1. Sc2NpO6 in P42/mnm: r2SCAN shifted to the HSE06 gap RI (long-wavelength limit) 2.14, high-frequency dielectric constant 4.58, RI at 589 nm 2.20, birefringence in the long-wavelength limit 0.136, Δn at 589 nm 0.143, Abbe number V_d 25
2. SrMgAgGa2 in Imm2: r2SCAN strontium electric field gradient (V_zz) 3.51 ×10²¹ V/m², EFG asymmetry parameter η at the Sr site 0.12, magnitude of C_Q(Sr) 25.9 MHz, highest zero-field quadrupole resonance frequency of the Sr nuclei 4.31 MHz, magnesium electric field gradient (V_zz) 0.53 ×10²¹ V/m², EFG asymmetry parameter η at the Mg site 0.49
3. La₂Pd₄CuZn₃ in P-4m2: r2SCAN NN Pd–Zn separation 2.51 angstrom, NN Pd–Cu separation 2.56 angstrom, NN La–Pd separation 3.21 angstrom
4. Ag₂Sn₃Se₆ in C2/m: r2SCAN volume per atom 24 Å³/atom
5. La9InSn2 in P4/mmm: r2SCAN on-site magnetic moment m_In -0.04 Bohr magnetons
6. Ca2Mn7P4 in Pmn21: r2SCAN Mn 3d orbital occupancy per atom 5.7, occupied Mn 3d band center relative to the Fermi level -3.04 eV, P 3p orbital occupancy per atom 4.3, occupied P 3p band center relative to the Fermi level -4.40 eV
7. Ho₂Si₄CN₆ in P2₁/c: r2SCAN K_0 182 GPa [measured: bulk modulus 162 GPa (nitridocarbidosilicate, powder, high-pressure experiment)]
8. YMgPd₄Zn₂ in R-3m: r2SCAN (remark: elastically unstable) elastic constant C11 171 GPa, elastic constant C12 110 GPa, elastic constant C13 90.2 GPa, elastic constant C33 89.7 GPa, elastic constant C44 21.5 GPa, elastic constant C14 -28.6 GPa